Simulation summary

With PBE+D3(BJ), we obtain for W3MoS2Te6 [Pm] (+1% biaxial strain in the (001) plane) an atomic volume of 23 Å3/atom.

Calculations on orthorhombic Ti<sub>3</sub>Co<sub>2</sub>Ni<sub>2</sub>Si<sub>5</sub> [Pmm2, No. 25] (+3% (001) biaxial strain, out-of-plane dimension fixed) with GGA-PBEsol yield an electronic DOS in a window of about ±0.4 eV centered on the Fermi energy of 0.453 states/eV per atom.

With PET-OMat-S (machine-learned potential), we obtain for rhombohedral TiSiC<sub>2</sub> [R3m, No. 160] a compression modulus of 172 GPa.

With GGA-PBEsol, we obtain for hexagonal Pt<sub>6</sub>TiSi<sub>2</sub> [P-6, No. 174] an E<sub>form</sub> of -0.7 eV per atom.

With GGA-PBE, we obtain for PbCdF4 [P4/mmm] an E<sub>form</sub> of -2.3 eV per atom.

Calculations on rhombohedral ZrGeN<sub>2</sub> [R-3m, No. 166] with MACE-MPA-0 (machine-learned potential) yield a single-crystal elastic constant C44 of 12.78 GPa.

Calculations on A15 Nb3Pt [Pm-3n] (+3% biaxial strain in the (111) plane) with PET-OMAD-S (machine-learned potential) yield an atomic volume of 17 Å3/atom. Experimentally, unstrained Nb3Pt (Pm-3n) has a volume of 17.16 Å³/atom (diffraction).

Calculations on tetragonal ordered PbHf<sub>0.5</sub>Ti<sub>0.5</sub>O<sub>3</sub> [P4/mmm, No. 123] with revPBE (remark: doubtful: it includes the strain energy of another functional's geometry) yield an E<sub>form</sub> of -2.2 eV per atom.

With GGA-PBE, we obtain for tetragonal HfGeO<sub>4</sub> [P-4m2, No. 115] (remark: doubtful) a hole conductivity effective mass (directional harmonic mean) of 1.650 m0.

Calculations on wurtzite GaN [P6<sub>3</sub>mc, No. 186] with GFN1-xTB (tight binding) yield a compression modulus of 98 GPa. In experiments on GaN (P63mc), the bulk modulus is 188 GPa (hexagonal).

With DFT-LDA, we obtain for MnFe2Al [R-3m] (+2% biaxial strain in the (11-20) plane) (remark: doubtful) a magnetization M of 0.0 μ_B/atom. In experiments on unstrained MnFe2Al (Fm-3m), the saturation moment per atom is 0.3425 μB (2 K, spontaneous magnetization).

Calculations on rhombohedral In<sub>2</sub>GeGa<sub>2</sub>Te<sub>5</sub> [R3m, No. 160] with GGA-PBEsol yield a unit cell dimension a of 4.241 angstrom, a unit cell dimension c of 51.30 angstrom, a density of 6.733 g/cm3, a mean nearest-neighbor separation of 2.961 angstrom, a minimum distance from Te to its nearest neighbors of 2.881 angstrom and a first-shell Te bond distance (max.) of 3.088 angstrom.

Calculations on monoclinic AlBAs<sub>2</sub> [C2/m, No. 12] with rev-vdW-DF2 yield an average distance from the As site to its first coordination shell of 2.061 angstrom.

With r2SCAN+rVV10, we obtain for trigonal SiC [P3m1, No. 156] a unit cell dimension a of 2.734 angstrom, a unit cell dimension c of 10.06 angstrom, a density of 3.067 g/cm3 and a mean nearest-neighbor separation of 1.801 angstrom. Experimentally, SiC (4H, P63mc) has a density of 3.21 g/cm³.

Calculations on Ti4O5 [I4/m] with revPBE yield an electronic DOS in a window of about ±0.2 eV centered on the Fermi energy of 0.449 states/eV per atom.

With GGA-PBE, we obtain for tetragonal Sc<sub>2</sub>GaN<sub>3</sub> [I4/mmm, No. 139] (lattice fixed to that of Sc<sub>2</sub>AlN<sub>3</sub>) a G<sub>H</sub> of 148.7 GPa, an E<sub>VRH</sub> of 365.8 GPa, a single-crystal elastic constant C11 of 429.1 GPa, a single-crystal elastic constant C12 of 84.69 GPa and a single-crystal elastic constant C13 of 149.0 GPa.

With SCAN, we obtain for C54 TiSi<sub>2</sub> [Fddd, No. 70] (biaxially strained by +3.6% in the (001) plane) an electronic DOS in a window of about ±0.2 eV centered on the Fermi energy of 0.330 states/eV per atom.

Calculations on orthorhombic CaAl<sub>2</sub>HfO<sub>6</sub> [Imm2, No. 44] with GGA-PBEsol yield a computed band gap of 4.1 eV.

With rev-vdW-DF2, we obtain for monoclinic SnSi<sub>2</sub>O<sub>6</sub> [C2, No. 5] (uniaxially strained by +2% along [001]) a conduction-band effective mass of 0.55 m0.

With PET-OMAD-S (machine-learned potential), we obtain for cubic Laves phase MgZn<sub>2</sub> (biaxially strained by -3% in the (001) plane) an atomic volume of 15 Å3/atom. As measured, unstrained MgZn2 (P63/mmc) has a volume of 16.23 Å³/atom (diffraction).

Calculations on tetragonal Mo<sub>2</sub>Ti<sub>3</sub>N<sub>5</sub> [I4/mmm, No. 139] with GGA-PBEsol yield an electronic DOS in a window of about ±0.2 eV centered on the Fermi energy of 0.512 states/eV per atom.

Calculations on rhombohedral MnVO<sub>3</sub> [R3c, No. 161] with r²SCAN (remark: doubtful: two programs disagree under PBEsol) yield a magnetization M of 1.2 μ_B/atom.

Calculations on orthorhombic Ga<sub>2</sub>AlPAs<sub>2</sub> [Imm2, No. 44] with GGA-PBE yield an atomic volume of 23 Å3/atom.

Calculations on As4SeO [Pc] (at 1 GPa) with r2SCAN+D3(BJ) yield an electronic DOS in a window of about ±0.4 eV centered on the Fermi energy of 0.306 states/eV per atom.

Calculations on monoclinic Mg<sub>3</sub>Zn<sub>3</sub>SSe<sub>5</sub> [Cm, No. 8] (biaxially strained by +1.5% in the (001) plane) with GGA-PBE yield a hole conductivity effective mass (directional harmonic mean) of 0.386 m0, an elastic strain energy of 3.173 meV/atom and a half-trace of the in-plane stress tensor (compression negative) of 1.418 GPa.

Calculations on rhombohedral LaScAl<sub>2</sub>O<sub>6</sub> [R32, No. 155] with LAK yield a computed band gap of 4.4 eV.

Calculations on tetragonal SrSi<sub>2</sub> (biaxially strained by +3% in the (110) plane) with GGA-PBE yield a lattice strain perpendicular to the (110) planes of -1.288 %.

Calculations on natrite (Na<sub>2</sub>CO<sub>3</sub>) (uniaxially strained by +1% along [001]) with mBJ yield a conduction-band effective mass of 3.36 m0.

Calculations on w-BN [P63mc] (+2% uniaxial strain along [0001], other dimensions held) with GLLB-SC yield a computed minimum direct band gap of 10.45 eV. Experiment gives BN (hexagonal (h-BN), P63/mmc) a smallest direct gap of 6.45 eV (film, doped, 300 K, photocurrent excitation spectroscopy).

Calculations on orthorhombic ZrTe<sub>2</sub> [Cmce, No. 64] with r²SCAN yield an electronic DOS in a window of about ±0.4 eV centered on the Fermi energy of 0.229 states/eV per atom.

With GGA-PBEsol, we obtain for Co2AgAu [P-6m2] (+1.5% uniaxial strain along [1-100]) an atomic volume of 14 Å3/atom.

Calculations on tetragonal ordered Ba<sub>0.5</sub>Ca<sub>0.5</sub>TiO<sub>3</sub> [P4/mmm, No. 123] (biaxially strained by +2.4% in the (110) plane) with GLLB-SC yield a computed band gap of 3.7 eV.